Interstitial H in HfTi4N5 (C2/m) was studied in DFT (r2SCAN), where its binding energy (BE) of one additional H atom equals -2.08 eV, its change in cell volume induced by one extra hydrogen atom equals 2.6 Å3 and its change in total cell magnetisation on addition of one hydrogen atom equals 0.00 μ_B.

cubic perovskite AgMgF₃ was studied in r2SCAN+U, scaled to measurement, where its Mn²⁺ luminescence energy from r2SCAN+U equals 2.05 eV.

cubic Zn₄B₆O₁₃ (I4̄3m, No. 217) was studied in r2SCAN+rVV10, where its magnetic moment per atom equals 0.0 μB/atom.

orthorhombic Pd₃₈Zn₆As (Amm2, No. 38) was studied in DFT (r2SCAN) (remark: the magnetic order is undecided), where its magnetic moment per atom equals 0.1 μB/atom.

monoclinic Sn₂SiO₄ (Cc, No. 9) was studied in r2SCANh, where its average volume per atom equals 16 Å³/atom.

Sn2SeS3 (R-3m) was studied in r2SCAN+rVV10, where its magnetic moment per atom equals 0.0 μB/atom.

Within DFT (r2SCAN), tetragonal Sr₄YBiSe₄ (I4/m, No. 87) is found to have a crystallographic density D_x of 5.14 g/cm^3 and an atomisation energy per atom of 4.44 eV atom⁻¹.

KSrIr3Si3 (P4/nmm) was studied in r2SCAN+rVV10, where its enthalpy of formation equals -0.8 eV atom⁻¹.

the tetragonal LiZnGaAs₂(112) surface (P4̄m2, No. 115) was studied in r2SCAN+rVV10, where its valence band maximum below the vacuum level equals 4.5 eV.

Within r2SCAN+U, LiCuO2 (C2/c) is found to have a bulk modulus K of 84 GPa.

LuCuMg3S5 (Cmcm) (ion: Mn2+) was studied in a hybrid's calculation of manganese's light (HSE06 ΔSCF on r2SCAN+U's structure, scaled to measurement), where its photon energy of Mn(II) emission equals 1.77 eV.

Within r2SCAN+U, monoclinic Li₄Mn₂V₃Sb₃O₁₆ (Cm, No. 8) is found to have an OH adsorption free energy of -0.54 eV.

the tetragonal Zr₅Al₁₃Ge₂(110) surface (I4/m, No. 87) was studied in DFT (r2SCAN), where its workfunction equals 3.9 eV.

Within DFT (r2SCAN), triclinic LaLu(BO₃)₂ (P1̄, No. 2) is found to have a shear modulus μ of 46 GPa and a Young's modulus of 118 GPa.

Within DFT (r2SCAN), triclinic Si₂As₂H₇ (P1̄, No. 2) is found to have a bulk modulus K of 4 GPa.

Within r2SCAN+rVV10, monoclinic Ru₄TeSe₇ (Pm, No. 6) is found to have a shear modulus μ of 88 GPa and a Young's modulus of 219 GPa.

the rhombohedral Ta₄N₃(101̄1) surface (R3̄m, No. 166) was studied in DFT (r2SCAN), where its workfunction equals 4.5 eV.

orthorhombic AgCu₂AsS₄ (Pmn2₁, No. 31) was studied in hybrid DFT (HSE06), where its calculated bandgap equals 1.6 eV.

tetragonal In₂Te₅ (I4/m, No. 87) was studied in r2SCAN+rVV10, where its shear modulus μ equals 17 GPa and its Young's modulus equals 40 GPa.

Sc2SnO (P3121) was studied in DFT (r2SCAN), where its enthalpy of formation equals -2.0 eV atom⁻¹.

Pt4Zn5 (I4/mmm) was studied in DFT (r2SCAN), where its bulk modulus K equals 157 GPa.

tetragonal BiScO₄ (P4/m, No. 83) was studied in DFT (r2SCAN), where its crystallographic density D_x equals 5.43 g/cm^3, its ΔE vs. competing phases equals 120 meV/atom and its atomisation energy per atom equals 4.98 eV atom⁻¹.

Within r2SCAN+rVV10, trigonal Ag₃TiTaS₆ (P3, No. 143) is found to have a magnetic moment per atom of 0.0 μB/atom.

orthorhombic CsRh₃PtGe₃ (Cmmm, No. 65) was studied in DFT (r2SCAN), where its crystallographic density D_x equals 8.29 g/cm^3, its ΔE vs. competing phases equals 31 meV/atom, its atomisation energy per atom equals 4.76 eV atom⁻¹ and its DOS at E_F equals 0.32 per eV per atom.

Within hybrid DFT (HSE06), cubic Na₃BiSe₄ (I4̄3m, No. 217) is found to have a calculated bandgap of 0.8 eV.

Within hybrid DFT (HSE06), GaAlSb2 (I-42d) is found to have a magnetic moment per atom of 0.0 μB/atom.

the tetragonal Tm₂CuAl(110) surface (P4/mmm, No. 123) was studied in DFT (r2SCAN), where its workfunction equals 3.6 eV.

the tetragonal VW₄Ge₂Si(110) surface (I4/mcm, No. 140) was studied in DFT (r2SCAN), where its workfunction equals 4.7 eV.

trigonal Ta₃In₂C₂ (P3̄m1, No. 164) was studied in DFT (r2SCAN), where its average volume per atom equals 16 Å³/atom.

Within DFT (r2SCAN), orthorhombic CuAu₁₁ (Cmcm, No. 63) is found to have an enthalpy of formation of 0.0 eV atom⁻¹.

tetragonal Sc₄Bi₂O (I4/mmm, No. 139) was studied in r2SCAN+rVV10, where its magnetic moment per atom equals 0.0 μB/atom.

monoclinic Sr₁₆Ti₆IrTaO₃₂ (P2/m, No. 10) was studied in r2SCANh, where its enthalpy of formation equals -3.2 eV atom⁻¹.